Calculated properties

formula & space group & case & expt. & method & average volume per atom [Å3/atom] \\
\hline
BeCrLa$_{3}$S$_{7}$ & P6$_{3}$, hexagonal & - & - & r2SCAN & 22.4 \\
Ge$_{2}$Se$_{3}$ & R$\bar{3}$m, rhombohedral & - & - & r2SCAN+D4 & 22.3 \\
AlSc$_{3}$Si$_{2}$ & Immm, orthorhombic & - & - & r2SCAN & 18.8 \\
Ca$_{2}$Co$_{4}$Ge$_{3}$P & P4mm, tetragonal & - & - & r2SCAN+rVV10 & 15.3 \\
CuIn$_{2}$PS$_{2}$ & I$\bar{4}$m2, tetragonal & - & - & r2SCAN & 22.7 \\
AlY & Cmcm, orthorhombic & spin polarisation off & - & r2SCAN & 25.6 \\
Ag2CdGeS4 & I-4 & - & - & r2SCAN+rVV10 & 22.7 \\
HPS$_{2}$ & Pna2$_{1}$, orthorhombic & - & - & r2SCAN & 21.4 \\
HgRb$_{2}$SnTe$_{4}$ & I$\bar{4}$2m, tetragonal & - & volume = 35.31 Å³/atom (100 K, diffraction) & HSE06 & 37.8 \\
As$_{4}$CaSn$_{2}$Zn & I$\bar{4}$, tetragonal & - & - & r2SCAN+rVV10 & 28.2 \\
calcium monocarbide & C2/m, monoclinic & - & - & vdW-DF-cx & 21.7 \\
filled skutterudite Fe$_{4}$Sb$_{12}$Sr & - & - & - & r2SCAN & 23.1 \\